Calculated properties

- SrNbNO2 (I4cm): SevenNet-l3i5+D3(BJ) (machine-learned potential) (remark: without LO-TO splitting) highest Γ-point phonon frequency 890 1/cm
- ZnIn4N4S (R3m): r2SCAN (remark: without LO-TO splitting) highest Γ-point phonon frequency 598 1/cm
- Hg4SSe3 (#8): Stillinger-Weber (force field) (remark: without LO-TO splitting) highest Γ-point phonon frequency 333 1/cm
- MoSe4W (#8), at p = 6 GPa: rVV10 (remark: without LO-TO splitting) highest Γ-point phonon frequency 329 1/cm
- orthorhombic silicon disulfide, uniaxial [100] strain of +3%, laterally clamped: PBEsol+D3(BJ) (remark: doubtful: it relaxed to a cell whose proportions differ from the given one's by over 8%; without LO-TO splitting) highest Γ-point phonon frequency 616 1/cm [observed: unstrained SiS2 (bulk chain structure of edge-sharing tetrahedra, Ibam): highest zone-centre phonon = 630 cm⁻¹ (Raman)]
- CsKAgSb (P21/m), -2.4% biaxial strain in the (001) plane: MACE-MPA-0 (machine-learned potential) (remark: without LO-TO splitting) highest Γ-point phonon frequency 188 1/cm
- In2S2Te (I41md): r2SCAN (remark: without LO-TO splitting) highest Γ-point phonon frequency 343 1/cm
- Ag2AuCa3Pt3Sr3 (#5), (100) biaxial strain, ε∥ = +2.4%, ε⊥ = 0: PBEsol (remark: without LO-TO splitting) highest Γ-point phonon frequency 172 1/cm